Simulation summary

According to PBEsol, rhombohedral AsInS2 [R-3m] has a minimum optical phonon frequency ω_min at the Γ point (imaginary modes negative) of -122.6 1/cm.
At the optB86b-vdW level, hexagonal close-packed argon (remark: doubtful) shows a directional harmonic mean hole mass ⟨1/m_h*⟩⁻¹ of 3.684 mₑ.
According to PBEsol, CaOsFeO6 [P-31m] (on the lattice of BaOsFeO6) has a spin polarization around the Fermi energy of -35.51 % and a maximum local spin moment of 2.049 μ_B.
At the rSCAN level, CuBiSeTe [R-3m] (remark: doubtful: it includes the strain energy of another functional's geometry) shows a formation energy from the elements of -0.20 eV/atom.
At the vdW-DF2 level, tetragonal CoFe6Ni3Pd2 [P4mm] shows a N(E) within ~0.4 eV of E_F of 0.997 states/eV per atom, a spin polarization around the Fermi energy of -36.31 % and a maximum local spin moment of 2.692 μ_B.
According to PBEsol, Fe2TlS3 [Cmcm] has a formation energy from the elements of -0.46 eV/atom.
At the HSE06 level, trigonal CdMg2S4Zn [P3m1] (ordered P3m1 structure with 10% unlike-atom pairs) shows a computed bandgap energy of 3.04 eV.
According to MACE-MPA-0 (machine-learned potential), orthorhombic AuMnZr6 [Cmmm] has an energy relative to the I4/mmm ordering of -12.38 meV/atom.
According to PET-OMat-S (machine-learned potential), rhombohedral Ba2CuPt [R3m] has a mean atomic volume of 37.6 Å3/atom.
According to r2SCAN, triclinic Ge3N4O2Si [P1] ((001) plane strained biaxially by +4.5%) has an electron band mass of 0.34 mₑ.
According to rVV10, trigonal Pt2Se5Te3V2 [P3m1] has a minimum optical phonon frequency ω_min at the Γ point (imaginary modes negative) of 18.94 1/cm.
At the MACE-MPA-0 (machine-learned potential) level, monoclinic Na2ScTe4Y [P2/m] shows a Hill-averaged shear modulus G_H of 18.97 GPa, a VRH Young's modulus of 46.63 GPa, a Poisson's ratio (Hill) of 0.229, a longitudinal sound velocity v_l (polycrystalline) of 3.411 km/s, an aggregate shear-wave velocity V_S of 2.021 km/s and a Debye temperature derived from elastic moduli of 212.5 K.
According to HSE06, Ge3Si3N8 [R3] (-3% uniaxial strain along [0001]) has a computed bandgap energy of 4.74 eV.
At the r2SCAN level, triclinic AlGaNa2SSe3 [P1] (constrained to the Cu2AlGaSSe3 lattice) shows a directional harmonic mean hole mass ⟨1/m_h*⟩⁻¹ of 2.220 mₑ.
At the r2SCAN level, orthorhombic Rh5Ta [Cmmm] shows a bulk elastic modulus of 276 GPa.
At the WC level, monoclinic Pd3Pt3Si8 [P2/m] shows a N(E) within ~0.4 eV of E_F of 0.337 states/eV per atom.
At the PET-OMat-S (machine-learned potential) level, rhombohedral Mg4PdPt2Zn [R-3m] shows a minimum optical phonon frequency ω_min at the Γ point (imaginary modes negative) of 62.58 1/cm.
At the HSE06 level, tetragonal Br5Cs2OTa [I4mm] (under 1.5 GPa pressure) shows a mean atomic volume of 32.3 Å3/atom.
According to r2SCAN+D3(BJ), trigonal BiSbSe2Te [P3m1] has an electron band mass of 0.19 mₑ.
At the optB86b-vdW level, C3H20N4O10 [Fmm2] shows a computed bandgap energy of 4.86 eV.
At the PBEsol level, L12 Fe3Ga [Pm-3m] (ε = +1.5% along [111], all other strain components zero) shows a computed bandgap energy of 0.00 eV.
At the OFR2 level, AuAgZn2In2 [P3m1] (on the lattice of AuAgCu2In2) shows a N(E) within ~0.2 eV of E_F of 0.325 states/eV per atom.
According to SevenNet-l3i5 (machine-learned potential), Sr2Rh4CuSb3 [P-4m2] has a mean atomic volume of 21.4 Å3/atom.
According to N12, orthorhombic As2GaIn3Sb2 [Amm2] ((010) plane strained biaxially by -1%) has a mean atomic volume of 29.5 Å3/atom.
As measured, unstrained Ag3In (Pm-3m) has a volume of 17.79 Å³/atom (diffraction). At the r2SCAN level, tetragonal Ag3In [I4/mmm] (ε_[001] = -1.6%, uniaxial) shows a mean atomic volume of 18.3 Å3/atom.
At the PBEsol level, monoclinic NbO4V [P2_1/m] (under +2.25% shear between [001] and [100]) shows a mean nearest-neighbour distance of 1.859 Å, a minimum first-shell coordination distance d_min of Nb of 1.816 Å and a d_max from Nb to its first coordination shell of 2.075 Å.
Experiment gives unstrained Ba2Si3O8 (P21/c) a static permittivity of 8.2 (polycrystal, 98.6% dense, Hakki-Coleman resonator). According to r2SCAN, monoclinic dibarium trisilicate [P2_1] ((001) plane strained biaxially by -1.5%) has a total (electronic + ionic) dielectric constant of 7.9.
At the MGGAC level, Na6CrFeSi2C2O14 [Pm] (remark: not the ground state) shows a magnetic moment of 0.31 μB/atom.
At the PBEsol level, trigonal CaO3Zn2 [P3m1] (under 6 GPa pressure) shows a volume change of -4.695 %.
According to HSE06+D3(BJ), monoclinic C5H4N2S2 [P2_1/m] has a computed bandgap energy of 1.57 eV.
At the PBEsol level, monoclinic As4MoNb [P2/m] (under +1.5% shear between [010] and [001]) shows a N(E) within ~0.4 eV of E_F of 0.360 states/eV per atom, a strain energy E_s of 1.436 meV/atom and a shear stress τ of 1.790 GPa.
At the r2SCAN level, hexagonal Co3Hf2Si [P6_3/mmc] shows a N(E) within ~0.4 eV of E_F of 0.751 states/eV per atom, a Hill-averaged shear modulus G_H of 103.2 GPa, a VRH Young's modulus of 265.9 GPa, a C11 of 393.4 GPa, a C12 of 97.05 GPa and a C13 of 129.2 GPa.